trigonal Ga₄In₄SSe₇ (P3m1)
functional: r²SCAN+D3(BJ)
electron effective mass m*: 0.16 mₑ

monoclinic Pb₆SSe₃Te₂ (Pm)
functional: LAK
remark: doubtful
electron effective mass m*: 0.17 mₑ

trigonal AlGaIn₄N₆ (P3m1)
functional: DFT (PBE)
electron effective mass m*: 0.07 mₑ

rhombohedral GaInP₂ (R3m), +2% (0001) biaxial strain
functional: r²SCAN+D4
electron effective mass m*: 0.08 mₑ
experiment: GaInP2 (alloy, F-43m): electron mass = 0.092 m_e (film, optically detected cyclotron resonance)

orthorhombic AlGaS₃ (Pmn2₁)
functional: DFT (PBE)
electron effective mass m*: 0.31 mₑ

tetragonal MoWPb₂O₈ (I4̄)
functional: optB88-vdW
electron effective mass m*: 1.12 mₑ

trigonal ZnPb₃Se₄ (P3m1)
functional: DFT (PBEsol)
electron effective mass m*: 0.44 mₑ

monoclinic LuCsC₂O₆ (C2/c), +1% [100] uniaxial strain
functional: r²SCAN+D4
electron effective mass m*: 1.06 mₑ

tetragonal Ti₂PbSrO₆ (P4/mmm), -2% [001] uniaxial strain
functional: r2SCAN meta-GGA
remark: doubtful
electron effective mass m*: 0.69 mₑ

monoclinic Ti₃HfO₈ (Cm)
functional: GFN1-xTB (tight binding)
remark: doubtful
electron effective mass m*: 3.03 mₑ

cubic cuprous sulfide (Pn3̄m)
functional: r2SCAN meta-GGA
electron effective mass m*: 0.23 mₑ

monoclinic LuYF₆ (P2/m)
functional: DFT (PBEsol)
electron effective mass m*: 0.54 mₑ

orthorhombic Al₇InN₈ (Cmmm)
functional: GLLB-SC
electron effective mass m*: 0.37 mₑ

monoclinic Ga₃PAs₂ (Cm), +2.4% [001] uniaxial strain
functional: PBE+D3(BJ)
electron effective mass m*: 0.05 mₑ

monoclinic GeSi₅N₈ (Pm), -3% (010) biaxial strain, out-of-plane dimension fixed
functional: DFT (PBEsol)
electron effective mass m*: 0.50 mₑ

trigonal GaB₂N₂P (P3m1), in the AlB₂N₂P lattice
functional: DFT-LDA
electron effective mass m*: 0.40 mₑ